cubic NiS2, on the r2SCAN structure by PBE0 => theoretical least direct gap 3.24 eV
rutile TiO2, on the r2SCAN structure by DD-RSH-CAM => theoretical least direct gap 4.05 eV; vs experimental value: smallest direct gap = 3.2 eV (rutile)
Au1 Cl4 Rb1 in C2/c by LAK => theoretical least direct gap 2.16 eV
double perovskite Ca2AlTaO6 by HSE06, corrected for spin-orbit coupling => theoretical least direct gap 5.92 eV
cubic BaSnO3 in Pm-3m, on the r2SCAN structure by LC-ωPBE => theoretical least direct gap 8.46 eV; vs experimental value: smallest direct gap = 3.1 eV (cubic perovskite, single crystal, optical transmission)
α-Bi2Mo3O12, on the r2SCAN structure by B3LYP => theoretical least direct gap 4.10 eV; vs experimental value: band gap = 2.88 eV
Cl2 Cr1 in Pnnm by r2SCAN+rVV10 => theoretical least direct gap 1.40 eV
AgAlTe2 in I-42d by HSE06+D3 => theoretical least direct gap 2.31 eV; vs experimental value: band gap = 2.35 eV
O18 Se5 Sr2 V3 in Pnma, on the r2SCAN+U structure by r2SCAN0 => theoretical least direct gap 5.25 eV
Cd12Ge17B8O58 in P-4 by DFT-HSE06 => theoretical least direct gap 4.04 eV
defect chalcopyrite CdIn2Te4, on the r2SCAN+rVV10 structure by PBEsol-1/2 => theoretical least direct gap 1.75 eV; vs experimental value: smallest direct gap = 1.25 eV (293 K, unpolarized, optical absorption)
Mn1 O4 Pb2 in P-421c by rev-vdW-DF2 => theoretical least direct gap 1.41 eV